Within DFT-PBEsol, ordered KMgSb$_{0.75}$As$_{0.25}$ (I4mm) is found to have a volume per atom of 30.2 A^3/atom.
W$_{2}$CSi (P$\bar{6}$m2) was studied in DFT-PBEsol, where its volume per atom equals 12.4 A^3/atom.
Within PBE+D3(BJ), ordered W$_{0.75}$Mo$_{0.25}$Se$_{0.75}$S$_{0.75}$Te$_{0.5}$ (Pm) is found to have a volume per atom of 20.1 A^3/atom.
Within DFT-PBEsol, WC-type TaN is found to have a volume per atom of 10.6 A^3/atom. When TaN (P-6m2) is measured, the volume is 10.78 Å³/atom (diffraction).
ordered CuGa$_{0.5}$Al$_{0.5}$O$_{2}$ (Pnnm) was studied in DFT-PBE, where its volume per atom equals 10.8 A^3/atom.
Si$_{6}$GeC$_{5}$ (C2) was studied in GFN1-xTB (tight binding) (remark: doubtful: it relaxed to a cell whose proportions differ from the given one's by over 8%), where its volume per atom equals 13.1 A^3/atom.
Within PBE+D3(BJ), K$_{2}$AlF$_{5}$ (P4/mmm) is found to have a volume per atom of 16.6 A^3/atom. In the lab, it shows a volume of 16.45 Å³/atom (diffraction).
Within DFT-PBEsol, ReSb$_{4}$ (P$\bar{1}$) is found to have a volume per atom of 26.0 A^3/atom.
Within DFT-PBEsol, LaMnSi$_{2}$ (Cmcm) is found to have a volume per atom of 17.9 A^3/atom. Measurements on LaMnSi2 (Cmcm) find a volume of 18.86 Å³/atom (293 K, diffraction).
L12 Pt3Ni (Pm-3m) was studied in SevenNet-0 (machine-learned potential) (remark: not the ground state), where its volume per atom equals 14.6 A^3/atom.
ordered Ge$_{0.25}$Si$_{0.75}$ (P$\bar{4}$m2) was studied in DFT-PBEsol, where its volume per atom equals 20.8 A^3/atom.
Within RPBE, Sr$_{2}$Cu$_{3}$O$_{5}$ (Immm) is found to have a volume per atom of 13.3 A^3/atom.
Nb3Au2 (I4/mmm) was studied in PET-MAD-S 1.6 (machine-learned potential), where its volume per atom equals 17.8 A^3/atom. As measured, it has a volume of 17.34 Å³/atom (diffraction).
cubic BAs (F-43m) was studied in RPBE, where its volume per atom equals 14.2 A^3/atom. Experiment gives BAs (F-43m) a volume of 13.63 Å³/atom (diffraction).
Pb4SeS3 (Pm-3m) was studied in WC, where its volume per atom equals 27.0 A^3/atom.
KScO$_{2}$ (R$\bar{3}$m) was studied in MACE-MPA-0 (machine-learned potential), where its volume per atom equals 14.1 A^3/atom.
AuNiPdSn (P3m1) was studied in MACE-MPA-0 (machine-learned potential), where its volume per atom equals 19.0 A^3/atom.
InGaZnO4 (R3m) was studied in DFT-PBE, where its volume per atom equals 12.2 A^3/atom.
TiSiN$_{2}$O (Cc) was studied in DFT-PBEsol, where its volume per atom equals 14.1 A^3/atom.
Within DFT-PBEsol, BaTa$_{2}$O$_{6}$ (Pbam) is found to have a volume per atom of 13.8 A^3/atom.
Within DFT-PBEsol, Cd$_{2}$TiSnO$_{6}$ (R3) is found to have a volume per atom of 12.4 A^3/atom.
Within GFN1-xTB (tight binding), Ga3Al2As2P3 (Cm) is found to have a volume per atom of 22.3 A^3/atom.
BaAgAs (P6$_{3}$/mmc) was studied in DFT-r2SCAN, where its volume per atom equals 27.8 A^3/atom. As measured, BaAgAs (P63/mmc) has a volume of 27.32 Å³/atom (diffraction).
Within PET-OMat-S+D3(BJ) (machine-learned potential), GaAlS$_{3}$ (C2/m) is found to have a volume per atom of 18.6 A^3/atom.
Within DFT-r2SCAN, InGaO3 (R32) is found to have a volume per atom of 11.2 A^3/atom. As measured, InGaO3 (P63/mmc) has a volume of 11.42 Å³/atom (diffraction).
TaNbCP (P$\bar{6}$m2) was studied in DFT-PBEsol, where its volume per atom equals 16.1 A^3/atom.
ordered In$_{0.5}$Ga$_{0.25}$Al$_{0.25}$Sb$_{0.75}$As$_{0.25}$ (Pmm2) was studied in PET-OMat-S (machine-learned potential), where its volume per atom equals 31.5 A^3/atom.
Within MACE-MPA-0 (machine-learned potential), In$_{2}$AlSbAs$_{2}$ (P3m1) is found to have a volume per atom of 29.3 A^3/atom.
Within DFT-PBE, Li$_{5}$NCl$_{2}$ (P2/m) is found to have a volume per atom of 14.1 A^3/atom.
rhombohedral BiAlO$_{3}$ (R3c) was studied in PET-OMat-S (machine-learned potential), where its volume per atom equals 11.4 A^3/atom.
Within PBE+D3(BJ), Al$_{3}$Si (P6$_{3}$/mmc) is found to have a volume per atom of 15.3 A^3/atom.
Ca2Cl3Br (P-6m2) was studied in DFT-PBEsol, where its volume per atom equals 34.2 A^3/atom.